* GdNO$_3$ (Aem2): r²SCAN+rVV10 theoretical E$_g$ 2.6 eV
* CsCuHfSe3 (Cmcm): an optimally tuned hybrid with spin-orbit coupling theoretical E$_g$ 1.4 eV [measured: band gap 1.2 eV (powder, diffuse reflectance)]
* LiRh$_{60}$W$_{12}$ (Imm2), without spin polarization: r2SCAN meta-GGA theoretical E$_g$ 0.0 eV
* AlHf$_4$N$_2$ (Cmcm): r2SCAN meta-GGA theoretical E$_g$ 0.0 eV
* α-gallium sesquioxide: DFT (PBEsol) theoretical E$_g$ 2.7 eV [measured: band gap 5.1 eV (α, corundum)]
* BeS$_4$Zn$_3$ (I-42m): G0W0 with spin-orbit coupling theoretical E$_g$ 4.4 eV
* LiIn(CN2)2 (Pbcn): r²SCANh theoretical E$_g$ 4.2 eV
* Cu$_{24}$OSe$_{31}$Ta$_8$ (R3m): r²SCANh theoretical E$_g$ 2.4 eV
* AgBr$_4$FTl$_4$ (Immm): HSE06+D3 theoretical E$_g$ 2.6 eV
* CdFIO$_3$ (P2$_1$2$_1$2$_1$): HSE06 hybrid DFT theoretical E$_g$ 5.4 eV
* NbO$_5$Sb (C2/c): HSE06 hybrid DFT theoretical E$_g$ 3.8 eV
* Ba$_4$O$_9$Pt$_3$ (P1): HSE06 hybrid DFT theoretical E$_g$ 3.4 eV
* ordered CdSe$_{0.5}$S$_{0.5}$ (P-4m2): r²SCAN+rVV10 theoretical E$_g$ 1.2 eV
* ordered CaCd$_{0.5}$Zn$_{0.5}$S$_2$ (I-42m): HSE06 hybrid DFT theoretical E$_g$ 3.1 eV
* CuK$_2$NbSe$_4$ (Fddd): DD-r²SCANH with spin-orbit coupling theoretical E$_g$ 3.1 eV
* As$_3$SbSe$_6$ (P-1): G0W0 with spin-orbit coupling theoretical E$_g$ 2.0 eV
* Cl$_{16}$HgK$_8$Pb$_3$ (C2/m): G0W0 with spin-orbit coupling theoretical E$_g$ 5.2 eV
* ScSiV (P4/nmm): r2SCAN meta-GGA theoretical E$_g$ 0.0 eV
* Ca$_2$N$_2$Pt (I4/mmm): r²SCAN+rVV10 theoretical E$_g$ 0.1 eV
* Mg$_{24}$Te$_{32}$TiZn$_7$ (P-43m): HSE06 hybrid DFT theoretical E$_g$ 2.0 eV
* hexagonal perovskite Ba$_5$O$_{15}$Ta$_4$: r2SCAN meta-GGA theoretical E$_g$ 3.6 eV [measured: band gap 4.5 eV (powder, diffuse reflectance)]
* AlPSi$_2$ (I-42d): HSE06 hybrid DFT theoretical E$_g$ 1.2 eV
* In$_4$SbSe$_3$ (I4/mmm): r²SCAN+rVV10 theoretical E$_g$ 0.0 eV
* Y20InSi11 (Amm2): r2SCAN meta-GGA theoretical E$_g$ 0.0 eV